Formula & Space group & Method & Remark & Volume per atom [Å3/atom] & measured \\
\hline
Si$_2$CGe & P3m1 & DFT-PBEsol & - & 15.1 & - \\
Ag$_4$Sc$_3$Mg & Im$\bar{3}$m & PET-MAD-S 1.6 (machine-learned potential) & - & 19.7 & - \\
ZnFeNa$_2$As$_2$ & P$\bar{4}$m2 & MACE-MPA-0 (machine-learned potential) & not the ground state & 19.3 & - \\
Ti2CuAl & Pmmm & rev-vdW-DF2 & - & 15.1 & - \\
SiO$_2$ & I$\bar{4}$ & MACE-MPA-0 (machine-learned potential) & doubtful & 16.6 & SiO2 (P3221): volume 12.56 Å³/atom (298 K, diffraction) \\
Ta2NbN3 & P-62m & DFT-PBEsol & - & 11.2 & - \\
SnCs$_4$GeI$_7$Cl$_5$ & P1 & PET-OMAD-S (machine-learned potential) & - & 37.9 & - \\
NbSe$_2$ & P6$_3$/mmc & PBE+D3(BJ) & - & 20.5 & volume 21.44 Å³/atom (diffraction) \\
Bi2Sb2S3Te3 & Cm & optB88-vdW & - & 31.2 & - \\
WReS$_4$ & Pm & PBE+D3(BJ) & - & 17.2 & - \\
Sn$_2$Zn$_2$Ni$_3$ & C2/m & PET-OMat-S (machine-learned potential) & - & 16.6 & - \\
Ba3SiO5 & I4/mcm & SevenNet-l3i5 (machine-learned potential) & - & 17.3 & volume 16.62 Å³/atom (diffraction) \\
NbHfPb$_2$O$_6$ & P4/mmm & DFT-PBE & - & 14.0 & - \\
AlGaO$_3$ & R3m & MACE-MPA-0 (machine-learned potential) & - & 9.8 & - \\
Ti$_3$HfN$_4$ & Cmmm & revPBE & - & 10.4 & - \\
OsRu$_3$GeSn$_3$ & P1 & AM05 & - & 16.2 & - \\
ScY$_2$LaO$_6$ & R3 & AM05 & - & 14.0 & - \\
fluorite-type CoSi$_2$ & Fm$\bar{3}$m & MACE-MPA-0 (machine-learned potential) & - & 13.0 & volume 12.87 Å³/atom (diffraction) \\
LaSbO4 & Cmc21 & DFT-PBEsol & - & 13.6 & - \\
Sn$_2$SiGeO$_8$ & Immm & DFT (LDA) & - & 10.0 & - \\
Ru$_2$PAs & Pmn2$_1$ & PET-MAD-S 1.6 (machine-learned potential) & - & 14.4 & - \\
TiTaHf$_2$Si$_8$ & Pm & DFT-PBEsol & - & 15.1 & - \\
AlIn5P2As3Sb & Cm & DFT-r2SCAN & - & 27.5 & - \\
cubic BP & - & PET-OMat-S (machine-learned potential) & - & 11.7 & volume 11.68 Å³/atom (diffraction) \\
alpha-PbF$_2$ & - & DFT-r2SCAN & - & 15.9 & volume 15.91 Å³/atom (diffraction) \\
AlAs & - & r²SCAN+D3(BJ) & - & 22.6 & volume 22.67 Å³/atom (diffraction) \\
Pb$_2$SeS & P4/mmm & DFT-PBE & - & 28.7 & - \\
gray antimony (Sb) & - & DFT-PBE & - & 31.9 & volume 29.96 Å³/atom (4 K, diffraction) \\
InAlZn$_2$Sc$_2$O$_8$ & Cm & DFT-PBEsol & - & 11.8 & - \\
NiCo$_2$Cl$_5$Br & Cm & vdW-DF2 & - & 23.4 & - \\
fluorite-type LuH$_2$ & - & DFT-PBE & - & 10.5 & volume 10.62 Å³/atom (diffraction) \\
CoIn$_2$Na$_3$O$_6$ & C2/m & DFT-r2SCAN & - & 11.4 & - \\